monoclinic Al3GaIn2N6 (Cm) by HSE06@PBE -> computed direct gap Eg,dir 2.828 eV
V3MoO6 (R3), +1.6% biaxial strain in the (0001) plane by DFT-PBEsol -> net magnetization 0.3 μB/atom
tetragonal SnPbCs2Cl6 (P4/m) by HSE06@PBE -> computed direct gap Eg,dir 1.946 eV
CuTaO3 (R-3c) by DFT-PBE -> average volume per atom 11 A^3/atom
tetragonal Zn2MgO3 (I-4m2) by DFT-PBEsol -> computed Eg 1.4 eV; vs experiment: Zn2MgO3 (alloy, P63mc): band gap = 3.99 eV (film, optical transmission)
HfNb3Si2C6 (P3m1) by DFT-r2SCAN -> D_calc 6.144 g/cm³, average nearest-neighbour interatomic distance 1.999 Å, unit cell dimension a 3.306 Å, cell parameter along the c axis 16.72 Å, average nearest-neighbor distance at the 4-coordinate Hf site 2.127 Å
orthorhombic Al3PAs2 (Imm2), pressure: 3 GPa by GFN1-xTB (tight binding) -> average volume per atom 21 A^3/atom
monoclinic VMo2WTe8 (Pm) by DFT-PBE (remark: doubtful: it includes the strain energy of another functional's geometry) -> E_form -0.2 eV per atom
trigonal EuSiSb2 (P3m1) by SevenNet-l3i5 (machine-learned potential) (remark: doubtful: it relaxed to a cell whose proportions differ from the given one's by over 8%) -> lowest q = 0 optical phonon frequency ν_opt (minus sign if imaginary) 28.24 cm⁻¹
zinc-blende indium phosphide by DFT-PBEsol -> computed Eg 0.4 eV; vs experiment: band gap = 1.35 eV (sphalerite, at Γ)
WMoSe3Te (P3m1) by PBE+rVV10L -> computed Eg 0.6 eV
cubic perovskite barium zirconate, under biaxial strain of +1% in the (111) plane by rigid-ion Morse (force field) -> average volume per atom 15 A^3/atom; vs experiment: unstrained BaZrO3 (Pm-3m): volume = 14.73 Å³/atom (diffraction)
Na6CSe (P-6m2) by PET-OMat-S (machine-learned potential) -> E_form 0.1 eV per atom
monoclinic Sn3HfS8 (C2/m) by MACE-MPA-0+D3(BJ) (machine-learned potential) -> bulk modulus K 45 GPa
tetragonal ordered Hf0.25Zr0.5Ti0.25O2 (I-42m) by DFT-r2SCAN -> electron effective mass 2.95 m_e
NiAs-type SnIr by DFT-PBEsol -> electronic DOS in a window of about ±0.2 eV centered on the Fermi energy 0.400 states/eV per atom, mean Fermi velocity ⟨vF⟩ 7.432 10⁵ m/s, Drude plasma energy ħω_p averaged over directions 6.280 eV, unscreened plasma energy in the basal plane 6.798 eV, ħω_p,c 5.088 eV, directionally averaged resistivity–mean free path product 11.16 10⁻¹⁶ Ω m²